Computed values

C15 ZrV2 (Fd-3m) was studied in PBEsol, where its average DOS within approximately ±0.2 eV of the Fermi level equals 1.871 states/eV per atom.
zinc germanium dinitride (#14) was studied in HSE06@PBE, where its calculated E$_g$ equals 3.01 eV. Measurements on ZnGeN2 (Pna21) find a band gap of 3.2 eV (powder, diffuse reflectance at room temperature).